| Compound | Space group | Case | Method | Remark | Result | observed |
|---|---|---|---|---|---|---|
| ordered Ga0.5Al0.5P | P-4m2, tetragonal | biaxially strained by +1% in the (001) plane | PBEsol on HSE06 bands + spin-orbit coupling | - | Tr(μh)/3 at room temperature 159.1 cm²/(V s); average μh in the strain plane at room temperature 150.2 cm²/(V s); p-type carrier mobility at room temperature, perpendicular to the plane of applied strain 176.9 cm²/(V s) | - |
| NaP3 | R-3m, rhombohedral | - | LDA | - | enthalpy of formation 0.3 eV atom⁻¹ | - |
| AlWN2 | P3m1, trigonal | - | r2SCAN+SOC | - | enthalpy of formation -0.7 eV atom⁻¹ | - |
| half-Heusler TiNiGe | F-43m | - | PBE | without LO-TO splitting | highest Γ-point phonon frequency 275 cm⁻¹ | - |
| AlBNP | P3m1, trigonal | -0.5% [1-100] uniaxial strain | PBEsol | - | average transverse strain 0.083 % | - |
| cubic K3Sb | Fm-3m, cubic | - | PBEsol | doubtful | reciprocal of the direction-averaged inverse hole effective mass 0.440 m₀ | - |
| NbTaN | P3m1, trigonal | - | PBEsol | - | unit-cell edge length a 3.100 Å; cell length c 4.802 Å; mass density 11.96 g/cm^3; average nearest-neighbor distance 2.152 Å | - |
| WTiN | P3m1, trigonal | - | PBE | - | volume per atom 12 Å3/atom | - |
| ordered Si0.5Ge0.5 | Pmma, orthorhombic | biaxially strained by -0.5% in the (001) plane | HSE06 | - | calculated minimum direct band gap 1.214 eV | - |
| TaMo2CN2 | P3m1 | - | PBE | - | N(E) within ~0.2 eV of EF 0.328 states/eV per atom | - |
| tetragonal YC2 | - | -1% [001] uniaxial strain | PBEsol | - | volume per atom 13 Å3/atom | unstrained YC2 (I4/mmm): volume = 13.95 Å³/atom (diffraction) |
| ordered In0.25Ga0.5Al0.25As | I-42m, tetragonal | - | PET-OMAD-S (machine-learned potential) | - | incompressibility 61 GPa | - |
| AlBAs2 | P-4m2, tetragonal | - | PBE | - | incompressibility 89 GPa | - |
| half-Heusler FeTaSb | - | - | r2SCAN | - | volume per atom 17 Å3/atom | - |
| HfC | Fm-3m, cubic | using the NbC cell parameters | PBE | - | N(E) within ~0.2 eV of EF 0.138 states/eV per atom; orientationally averaged unscreened plasma frequency 3.525 eV; ρ × λ (directional average) 28.32 10⁻¹⁶ Ω m² | - |
| alpha-BeSO4 | - | biaxially strained by +2.4% in the (001) plane | HSE06@PBE | - | calculated band gap 8.9 eV | - |
| pyrite-type RuSe2 | - | under an applied pressure of 6 GPa | PBEsol | - | unit-cell edge length a 5.852 Å; mass density 8.584 g/cm^3; average nearest-neighbor distance 2.433 Å; shortest center-to-vertex distance in the Ru coordination polyhedron 2.433 Å; longest Ru–neighbour distance in the first coordination sphere 2.433 Å; volume change -3.354 % | RuSe2 (pyrite, Pa-3) at ambient pressure: a = 5.934 Å, density = 8.25 g/cm³ |
| ordered ZnS0.5Se0.5 | P-4m2, tetragonal | biaxially strained by +4.5% in the (001) plane | PBEsol | without LO-TO splitting | highest Γ-point phonon frequency 272 cm⁻¹ | - |
| half-Heusler NiLuSb | - | - | PBEsol | - | enthalpy of formation -0.9 eV atom⁻¹ | - |
| 2H-SiC | - | biaxially strained by +1% in the (0001) plane | PBEsol | - | Voigt–Reuss–Hill shear modulus 181.2 GPa; Young's modulus (Voigt–Reuss–Hill average) 421.2 GPa; elastic constant C11 476.7 GPa; elastic constant C12 93.59 GPa; elastic constant C13 50.45 GPa | unstrained SiC (phase not stated): shear modulus = 190 GPa (typical value); unstrained SiC (α, P63mc): Young's modulus = 410 GPa (ceramic, sintered) |
| BeH2 | P42/mnm | - | LDA | - | elastic constant C33 265.8 GPa; elastic constant C44 71.66 GPa; VRH Poisson's ratio 0.189; speed of sound (longitudinal, polycrystalline) 12.80 km s⁻¹; vt (polycrystal) 7.930 km s⁻¹; θD from elastic constants 1482 K | - |
| Li3Sb | Fm-3m, cubic | - | PBEsol | - | volume per atom 17 Å3/atom | volume = 17.64 Å³/atom (diffraction) |
| MoVC | I-4m2, tetragonal | - | PBEsol | - | unit-cell edge length a 4.155 Å; cell length c 8.064 Å; mass density 7.582 g/cm^3; average nearest-neighbor distance 1.994 Å | - |
| In2ScNa3S6 | C2/m, monoclinic | - | PET-OMAD-S (machine-learned potential) | - | enthalpy of formation -1.2 eV atom⁻¹ | - |
| ordered Cd0.5Zn0.5Se | P-4m2, tetragonal | - | PET-MAD-S 1.6 (machine-learned potential) | - | enthalpy of formation -0.8 eV atom⁻¹ | - |
| hcp Cd | - | - | r2SCAN | doubtful: it relaxed to a cell whose proportions differ from the given one's by over 8% | volume per atom 22 Å3/atom | volume = 21.59 Å³/atom (diffraction) |
| B2 AlRu | - | - | AM05 | - | N(E) within ~0.2 eV of EF 0.778 states/eV per atom; average Fermi velocity 5.668 10⁵ m/s | - |
| famatinite-type In0.25Ga0.75P | I-42m, tetragonal | - | SCAN | doubtful: it includes the strain energy of another functional's geometry | enthalpy of formation -0.4 eV atom⁻¹ | - |
| HgLi | Pm-3m, cubic | using the LiAg cell parameters | LAK | - | N(E) within ~0.2 eV of EF 0.291 states/eV per atom; average Fermi velocity 12.43 10⁵ m/s | - |
| Ga3P2As | I-4m2, tetragonal | - | PET-OMAD-S (machine-learned potential) | - | elastic constant C44 56.12 GPa; VRH Poisson's ratio 0.256; HV (empirical estimate) 6.436 GPa; speed of sound (longitudinal, polycrystalline) 5.332 km s⁻¹; vt (polycrystal) 3.053 km s⁻¹; θD from elastic constants 366.4 K | - |
| BAsO4 | I-4 | on the lattice of BPO4 | AM05 | - | calculated minimum direct band gap 4.934 eV | - |
| zincblende AlP | - | - | PBEsol | - | Voigt–Reuss–Hill shear modulus 45.99 GPa; Young's modulus (Voigt–Reuss–Hill average) 117.3 GPa; elastic constant C11 128.3 GPa; elastic constant C12 66.17 GPa; elastic constant C44 59.80 GPa | - |